DFT results

GGA-PBEsol run on zinc-blende GaN (space group F-43m) finished: ΔE_f = -0.60 eV atom⁻¹ [measured: GaN (P63mc): formation enthalpy = -160 kJ/mol (298 K, thermochemical tables)]
GGA-PBEsol run on CaMn2Sb2 (space group P-3m1) finished: volume = 24.1 A^3/atom